DFT results

We ran DFT (LDA) on MgCNi3 (Pm-3m, no. 221) (pressure: 6 GPa) and found that its volume per atom is 10.2 Å3/atom.
When ScAuGe (P63mc) (at 2.5 GPa) is calculated with DFT (r2SCAN), the calculated bandgap energy is 0.00 eV.
When ordered Ta0.5Nb0.5Mo (P2/m, no. 10) is calculated with optB86b-vdW, the electronic DOS in a window of about ±0.2 eV centered on the Fermi energy is 0.660 states/eV per atom and the mean carrier speed at the Fermi energy is 6.077 10⁵ m/s.
We ran DFT (r2SCAN) on ordered Li2Se0.5S0.5 (R-3m, no. 166) ((1,1) superlattice) and found that its volume per atom is 16.6 Å3/atom.
When β-NiZn (Pm-3m) (on the lattice of NiAl) is calculated with DFT (r2SCAN), the calculated bandgap energy is 0.00 eV.
We ran DFT (PBEsol) on ordered Ta0.5Nb0.5 (P4/nmm, no. 129) (remark: without LO-TO splitting) and found that its maximum zone-center phonon frequency (no LO-TO splitting) is 218 cm⁻¹.
We ran DFT (LDA) on B2 AlIr (pressure: 10 GPa) (remark: doubtful) and found that its electronic DOS in a window of about ±0.2 eV centered on the Fermi energy is 0.247 states/eV per atom.
When zinc-blende AlAs (F-43m) is calculated with GW (G0W0@PBE), the calculated bandgap energy is 2.07 eV. Experiment gives AlAs (F-43m) a band gap of 2.2 eV (0 K).
We ran MS2 on rock-salt SrTe (Fm-3m) and found that its m_h* (harmonic average over directions) is 0.391 m₀.
We ran DFT (PBEsol) on B2 AgMg and found that its dimensionless electron–phonon coupling λ_el-ph is 0.232 and its electron mean free path λ (300 K) is 25.43 nm.
When NbRu2Ir (P4/mmm) is calculated with DFT (PBE), the E_form is -0.35 eV/atom.
We ran DFT (r2SCAN) on TaHf2N3 (P-6m2) and found that its electronic DOS in a window of about ±0.2 eV centered on the Fermi energy is 0.580 states/eV per atom.
When BaAlGeH (P3m1) (+1% biaxial strain in the (0001) plane) is calculated with DFT (PBEsol) (remark: doubtful), the m_h* (harmonic average over directions) is 0.530 m₀.
When θ-Al2Cu (I4/mcm) (at 3 GPa) is calculated with DFT (PBEsol), the bulk modulus B is 122 GPa. As measured, Al2Cu (I4/mcm) at ambient pressure has a bulk modulus of 117 GPa (powder, equation of state fit).
We ran SevenNet-0 (machine-learned potential) on CaC2-type barium peroxide ((001) plane strained biaxially by +2.4%, remaining dimensions unchanged) and found that its elastic strain energy is 10.34 meV atom⁻¹ and its average in-plane normal stress (+ tensile, − compressive) is 3.694 GPa.
When L1₁-ordered CuPt (+4.5% axial strain along [0001] at fixed cross-section) is calculated with DFT (PBEsol) (remark: without LO-TO splitting), the maximum zone-center phonon frequency (no LO-TO splitting) is 200 cm⁻¹.
We ran revTPSS on Al5MoNbTi (P4/mmm, no. 123) and found that its electronic DOS in a window of about ±0.2 eV centered on the Fermi energy is 0.553 states/eV per atom.
When c-boron nitride ((111) plane strained biaxially by +1%, remaining dimensions unchanged) is calculated with PW91, the m_h* (harmonic average over directions) is 0.528 m₀, the elastic strain energy is 3.603 meV atom⁻¹ and the average in-plane normal stress (+ tensile, − compressive) is 9.966 GPa.
We ran DFT (PBEsol) on NaInO2 (sodium indate) (R-3m, no. 166) ((0001) plane strained biaxially by +1.2%) and found that its strain perpendicular to the (0001) plane is -0.751 %.
We ran DFT (PBEsol) on Ta (tantalum) (Im-3m, no. 229) ((001) plane strained biaxially by -1.5%) and found that its room-temperature resistivity is 12.1 μΩ-cm. Measurements on unstrained Ta (body-centered cubic, Im-3m) find a resistivity of 13.5 μΩ cm (293 K).
When Pd (palladium) (Fm-3m, no. 225) is calculated with DFT (r2SCAN), the C44 is 62.35 GPa, the direction-averaged Drude plasma frequency is 7.289 eV, the orientation-averaged ρλ product is 4.479 10⁻¹⁶ Ω m², the VRH Poisson's ratio is 0.399, the polycrystalline longitudinal sound velocity is 4.484 km s⁻¹ and the polycrystalline transverse sound velocity is 1.836 km s⁻¹. In experiments on Pd (Fm-3m), the C44 is 71.6 GPa (fcc), the plasma energy is 6.5 eV (crystalline, Drude fit), the Poisson's ratio is 0.39 (296 K, annealed), the longitudinal speed of sound is 4540 m/s (fcc, 293 K) and the transverse speed of sound is 1932 m/s (polycrystal, 293 K).
When SiC (P-6m2) is calculated with DFT (PBEsol), the electronic DOS in a window of about ±0.2 eV centered on the Fermi energy is 0.283 states/eV per atom, the mean carrier speed at the Fermi energy is 10.88 10⁵ m/s and the energy relative to zinc blende is 1234 meV atom⁻¹.
We ran DFT (PBEsol) on ZnBeS2 (P-4m2, no. 115) (ε_[100] = -1.2%, uniaxial) (remark: without LO-TO splitting) and found that its maximum zone-center phonon frequency (no LO-TO splitting) is 572 cm⁻¹.
When delta-titanium hydride (Fm-3m, no. 225) ((001) plane strained biaxially by -4.5%) is calculated with DFT (PBE), the volume per atom is 7.0 Å3/atom. Measurements on unstrained TiH2 (Fm-3m) find a volume of 7.25 Å³/atom (diffraction).